compound & symmetry & system & functional & remark & result & lab value \\
\hline
ScGaN$_2$ & P2/m, #10 & constrained to the ScInN$_2$ lattice & r2SCAN & - & directionally averaged hole effective mass (harmonic mean) 0.769 m0 & - \\
cubic BaTiO3 & Pm-3m & -1.5% uniaxial strain along [111] & PET-OMAD-S (machine-learned potential) & - & atomic volume 12 Å³/atom & unstrained BaTiO3 (Pm-3m): volume 13.14 Å³/atom (298 K, diffraction) \\
Ag$_2$TaNbO$_6$ & R3, #146 & (11$\bar{2}$0) in-plane biaxial strain of +0.8% & r2SCAN & - & lattice parameter along the a axis 5.550 Å; c 13.92 Å; ρ$_{calc}$ 7.918 g/cm^3; ⟨d$_{NN}$⟩ 2.016 Å; shortest bond length from Ta to its first coordination sphere 1.902 Å; largest Ta–ligand distance in the first coordination shell 2.121 Å & - \\
Pb$_4$SSe$_2$Te & Pm, #6 & - & PET-OMat-S (machine-learned potential) & doubtful: it includes the strain energy of another functional's geometry & E$_{form}$ -0.5 eV/atom & - \\
Al4Sb3As & P-43m & - & LDA & - & conduction-band effective mass 0.17 m0 & - \\
In$_2$PAs & F$\bar{4}$3m, #216 & - & LDA & doubtful: it includes the strain energy of another functional's geometry & E$_{form}$ -0.2 eV/atom & - \\
La$_2$NiSiS$_6$ & P4/mmm, #123 & - & PBEsol & - & atomic volume 19 Å³/atom & - \\
TiMoN$_2$ & Cc, #9 & (100) in-plane biaxial strain of +0.75% & PET-OMat-S (machine-learned potential) & - & atomic volume 10 Å³/atom & - \\
CsW$_3$O$_9$ & P6/mmm, #191 & - & PBEsol & - & mean density of states in a window of roughly ±0.4 eV centred on E$_F$ 0.121 states/eV per atom & - \\
Nb & Im-3m & - & RPBE & - & bulk modulus 167 GPa & bulk modulus 171 GPa (isothermal, K' fixed at ultrasonic value, high-pressure X-ray diffraction) \\
wurtzite AlSb & - & starting from the wurtzite structure & PBE & - & ρ$_{calc}$ 4.099 g/cm^3; ⟨d$_{NN}$⟩ 2.692 Å; lattice parameter along the a axis 4.389 Å; c 7.223 Å; shortest interatomic distance involving Al 2.692 Å & AlSb (sphalerite, F-43m): density 4.218 g/cm³ \\
Ag$_3$In$_4$ & I4/mmm, #139 & (001) in-plane biaxial strain of +3% & LDA & - & mean density of states in a window of roughly ±0.2 eV centred on E$_F$ 0.352 states/eV per atom; E$_{strained}$ − E$_{unstrained}$ 7.489 meV per atom; mean in-plane stress (negative in compression) 1.960 GPa & - \\